KLaCd2O4 [P4/mmm], uniaxial strain ε = -0.5% along [100] | PBEsol | volume: 16 Å³/atom
CdZn4Te5 [I-4m2] | PET-OMAD-S (machine-learned potential) | volume: 29 Å³/atom
In4As3Sb [Pmm2] | PBE | volume: 31 Å³/atom
Ga4PAs3 [R3m] | PBEsol | volume: 22 Å³/atom
Ga3Al3NP5 [Cm] | PBE | volume: 19 Å³/atom
PbSi2 [I-4m2] | MACE-MPA-0 (machine-learned potential) | volume: 27 Å³/atom
RuNi [P-3m1] | MACE-MPA-0 (machine-learned potential) | volume: 13 Å³/atom
WSe3 [P-42_1m], +1.6% (001) biaxial strain | PBE+D3(BJ) | volume: 34 Å³/atom
GaAs [P6_3/mmc], at 8 GPa | SevenNet-l3i5 (machine-learned potential) | volume: 18 Å³/atom; vs experiment: GaAs (F-43m) at ambient pressure: volume 22.59 Å³/atom (diffraction)
SnGe2O6 [C2], -2% biaxial strain in the (010) plane | PBEsol | volume: 14 Å³/atom
moschelite (HgI) [I4/mmm] | r2SCAN+D3(BJ) | volume: 36 Å³/atom; vs experiment: volume 35.39 Å³/atom (diffraction)
InB2N2P [Amm2] | rVV10 | volume: 14 Å³/atom
TaSi2CGe2 [P3m1] | SevenNet-0 (machine-learned potential) | volume: 16 Å³/atom
PtCrO2 [C2/m], uniaxial strain ε = +3% along [001] | PBE | volume: 11 Å³/atom
Ru3Cu4Al3 [Pm], at 5 GPa | r2SCAN | volume: 13 Å³/atom
anti-CdCl2-type Cs2O [R-3m], at 0.5 GPa | PET-OMat-S (machine-learned potential) | volume: 35 Å³/atom; vs experiment: Cs2O (R-3m) at ambient pressure: volume 33.10 Å³/atom (diffraction)